{"formula": "trigonal SrAl₂Ge₂", "sg": "P-3m1, #164", "case": "Al 2p core level, reference: aluminium, in space group 225", "xc": "r²SCAN", "binding energy below the Fermi energy [eV]": 73.23, "ΔBE [eV]": 0.53, "initial-state CLS [eV]": 0.34, "final-state contribution to the core-level shift [eV]": 0.20}
{"formula": "cubic CdZn₃Se₄", "sg": "P-43m, #215", "xc": "r²SCAN + SOC", "electrical conductivity per relaxation time σ/τ of the undoped material at 900 K [×10¹⁸ per Ω m s]": 0.00066}
{"formula": "Rb2AgBr3", "sg": "Pnma", "xc": "HSE06", "ε∞": 2.92, "refractive index (RI)": 1.71, "birefringence δ": 0.030, "reflectance R (hν < Eg)": 0.068, "αel [Å³ per formula unit]": 18.9}
{"formula": "trigonal LaPdSbO₆", "sg": "P312, #149", "case": "holes", "xc": "r²SCAN + SOC", "S at carrier concentration 1e+18 cm⁻³ and T = 900 K [μV K⁻¹]": 857, "S at carrier concentration 1e+19 cm⁻³ and T = 900 K [μV K⁻¹]": 658, "S at carrier concentration 1e+20 cm⁻³ and T = 900 K [μV K⁻¹]": 460, "S at carrier concentration 1e+21 cm⁻³ and T = 900 K [μV K⁻¹]": 262}
{"formula": "tetragonal CsPb₂Cl₅", "sg": "I4/mcm, #140", "xc": "r²SCAN+rVV10", "average volume per atom [A^3/atom]": 29.6, "measured": "volume = 30.19 Å³/atom (223 K, diffraction)"}
{"formula": "CrPTeS3", "sg": "C2/m", "xc": "r²SCAN+rVV10", "remark": "without LO-TO splitting", "top zone-centre optical mode [cm^-1]": 584}
{"formula": "K2MnSe2", "sg": "Ibam", "xc": "r²SCAN+rVV10", "distance to the convex hull [meV per atom]": 0.0, "crystal binding energy relative to isolated atoms [eV per atom]": 3.43, "D_calc [g/cm³]": 3.29}
{"formula": "tetragonal Co₂MnSi", "sg": "P4/mmm, #123", "xc": "GGA-PBEsol", "electrical resistivity at 300 K [micro-ohm cm]": 7.2, "measured": "Co2MnSi (full-Heusler, Fm-3m): resistivity = 21.7 μΩ cm (300 K, given as conductivity)"}
{"formula": "rhombohedral ErHCl", "sg": "R-3m, #166", "xc": "r²SCAN+rVV10", "remark": "without LO-TO splitting", "top zone-centre optical mode [cm^-1]": 1161}
{"formula": "tetragonal SmScSi", "sg": "I4/mmm, #139", "xc": "r²SCAN", "per-axis rms displacement of Sm atoms from equilibrium at 298 K [Å]": 0.080, "per-axis rms displacement of Sc atoms from equilibrium at 298 K [Å]": 0.090, "per-axis rms displacement of Si atoms from equilibrium at 298 K [Å]": 0.083}
{"formula": "tetragonal Mg₂Cd₃TeS₄", "sg": "I-4m2, #119", "xc": "r²SCAN", "refractive index for light polarized perpendicular to the c axis": 2.291, "refractive index for light polarized along the c axis": 2.246}
{"formula": "orthorhombic calcium gallium sulfide (CaGa₂S₄)", "sg": "Fddd, #70", "xc": "r²SCAN", "remark": "without LO-TO splitting", "top zone-centre optical mode [cm^-1]": 411}
{"formula": "trigonal LaPtSbO₆", "sg": "P312, #149", "case": "at 600 K", "xc": "r²SCAN", "frequency ω at which the normalized cumulative κL of 100 nm grains reaches 50% [cm^-1]": 75, "frequency ω at which the normalized cumulative κL of 100 nm grains reaches 90% [cm^-1]": 208}
{"formula": "orthorhombic Cu₂CdSiTe₂Se₂", "sg": "Fmm2, #42", "xc": "r²SCAN+rVV10", "rms displacement u_rms of Cu along [100] at T = 298 K [Å]": 0.135, "root mean square displacement (RMSD) of Cu along the crystallographic b axis at 298 K [Å]": 0.138, "root-mean-square displacement of copper along the c axis at 298 K [Å]": 0.143, "rms displacement u_rms of Cd along [100] at T = 298 K [Å]": 0.140, "root mean square displacement (RMSD) of Cd along the crystallographic b axis at 298 K [Å]": 0.128, "root-mean-square displacement of cadmium along the c axis at 298 K [Å]": 0.146}
{"formula": "orthorhombic SrCaZnSbP", "sg": "Cmc2₁, #36", "case": "at 300 K", "xc": "r²SCAN+rVV10", "median heat-carrier MFP [nm]": 24, "median group velocity vg of the heat carriers [km s⁻¹]": 2.3, "κ-weighted median phonon relaxation time [ps]": 11}
{"formula": "Zn3MnSe4", "sg": "P-43m", "case": "at 600 K", "xc": "r²SCAN", "frequency ω at which the normalized cumulative κL reaches 50% [cm^-1]": 27, "frequency ω at which the normalized cumulative κL reaches 90% [cm^-1]": 58}
{"formula": "monoclinic C₁₂H₁₀MnN₂O₆", "sg": "C2/c, #15", "xc": "r²SCAN+rVV10 and HSE06", "ε∞": 3.06, "ionic part of the relative permittivity": 1.31, "refractive index (RI)": 1.75, "birefringence δ": 0.312, "reflectance R (hν < Eg)": 0.074, "αel [Å³ per formula unit]": 27.3}
{"formula": "cubic Zn₂Ti₃O₈", "sg": "P4₃32, #212", "case": "at 300 K", "xc": "r²SCAN", "median heat-carrier MFP [nm]": 140, "median group velocity vg of the heat carriers [km s⁻¹]": 3.6, "κ-weighted median phonon relaxation time [ps]": 35}
{"formula": "ramsdellite titanium(IV) oxide", "sg": "Pnma, #62", "case": "at 300 K", "xc": "r²SCAN", "median phonon group velocity (heat-carrying modes, κ_max direction) [km s⁻¹]": 3.5, "median lifetime of the phonons responsible for heat conduction along the easiest heat-flow direction [ps]": 2.9}
{"formula": "Na3Li3Fe2F12", "sg": "Ia-3d", "xc": "r²SCAN+U", "average volume per atom [A^3/atom]": 11.7, "measured": "volume = 11.88 Å³/atom (diffraction)"}
{"formula": "monoclinic trisodium hexafluoroferrate", "xc": "r²SCAN+U", "formation enthalpy [eV per atom]": -2.90}
{"formula": "monoclinic Li₂SnSe₃", "sg": "Cc, #9", "case": "conduction-band electrons", "xc": "r²SCAN + SOC", "maximum power factor per unit relaxation time (PF/τ) for Seebeck magnitudes ≥ 100 μV/K at 300 K [×10¹⁰ W/(m K² s)]": 2.6, "maximum power factor per unit relaxation time (PF/τ) for Seebeck magnitudes ≥ 100 μV/K at 600 K [×10¹⁰ W/(m K² s)]": 16}
{"formula": "orthorhombic diiridium trisulfide (Ir₂S₃)", "sg": "Pbcn, #60", "case": "at 300 K", "xc": "r²SCAN", "frequency ω at which the normalized cumulative κL reaches 50% [cm^-1]": 82, "frequency ω at which the normalized cumulative κL reaches 90% [cm^-1]": 125}
{"formula": "monoclinic K₃BAs₂", "sg": "C2/c, #15", "case": "at 300 K", "xc": "r²SCAN+rVV10", "third-order anharmonic force in classically sampled thermal configurations as a percent of the harmonic force": 23, "four-phonon percentage of the total scattering rate of heat-carrying phonons": 19, "coherences' conductivity κC as a percentage of total lattice thermal conductivity": 21}